compound & space group & case & experimental value & theory & remark & result \\
\hline
CuAu-ordered CuInS$_2$ & - & +1.6% biaxial (001) strain at constant perpendicular cell length & unstrained CuInS2 (chalcopyrite, I-42d): band gap 1.53 eV & evGW0@r2SCAN & - & calculated minimum direct band gap 0.394 eV; median optical transition energy E$_{med}$ 4.494 eV \\
Hg$_7$Se$_5$Te$_2$ & R3m & -1.5% (0001) biaxial strain & - & r2SCAN & - & atomic volume 30.8 Å3/atom \\
bcc Ag & - & +2.4% uniaxial deformation along [001] & unstrained Ag (phase not stated): band gap 0 eV (a metal, no gap) & HSE12s & - & calculated VBM–CBM gap 0.00 eV \\
Ru$_2$PtPdNi$_4$ & Pmm2 & - & - & LDA & - & density of states within about 0.2 eV of the Fermi energy 1.742 states/eV per atom \\
FeCo$_4$Pt$_6$Ni & Pmm2 & - & - & vdW-DF2 & - & density of states within about 0.4 eV of the Fermi energy 1.209 states/eV per atom; spin polarization near the Fermi level -38.85 %; largest atomic spin magnetic moment 2.750 μ_B \\
Nb$_2$TaMo$_6$ & C2/m & - & - & r2SCAN & - & calculated VBM–CBM gap 0.00 eV \\
PbSnS$_3$ & Cmcm & - & - & LDA & - & atomic volume 22.4 Å3/atom \\
Sc$_3$VRu$_4$ & R-3m & - & - & TM & doubtful: it includes the strain energy of another functional's geometry & formation enthalpy -0.46 eV per atom \\
KH$_2$PO$_3$S & Cm & +2% (001) biaxial strain & - & vdW-DF & - & hole conductivity effective mass (directional harmonic mean) 8.117 mₑ; energy difference ΔE with respect to the unstrained lattice 2.114 meV atom⁻¹; mean biaxial stress (tension positive) 1.099 GPa \\
Sc$_2$Si$_4$O$_{11}$ & P-1 & - & - & HSE06+D3(BJ) & - & calculated minimum direct band gap 5.996 eV \\
In$_2$O$_3$ & Cmc2$_1$ & +3% (001) biaxial strain & unstrained In2O3 (cubic bixbyite, Ia-3): band gap 2.7 eV (single crystal, photoemission) & GW (G₀W₀@HSE06) & - & calculated VBM–CBM gap 3.27 eV \\
SrLa2S2F4 & I4/mmm & - & - & r2SCAN & - & atomic volume 18.1 Å3/atom \\
MoBr4 & C2/m & -0.8% uniaxial strain along [001] & - & PBEsol+DMFT & - & highest long-lived on-site d-electron moment in the paramagnetic (PM) phase 0.797 μ_B; instantaneous d-shell moment (maximum over sites) 1.878 μ_B; effective mass enhancement 1.648 \\
Ca2MnI6 & P-31m & - & - & r2SCAN+rVV10 & without LO-TO splitting & highest Γ-point phonon frequency 201 cm-1 \\
Pb$_4$SnS$_5$ & R-3m & - & - & r2SCAN & - & formation enthalpy -0.62 eV per atom \\
CoCu2Al3 & P4/mmm & - & - & SevenNet-0 (machine-learned potential) & doubtful: it relaxed to a cell whose proportions differ from the given one's by over 8% & G$_{VRH}$ 24.36 GPa; Hill-averaged Young's modulus 68.47 GPa; elastic stiffness c11 160.3 GPa; elastic stiffness c12 114.2 GPa; elastic stiffness c13 113.7 GPa; elastic stiffness c33 116.3 GPa \\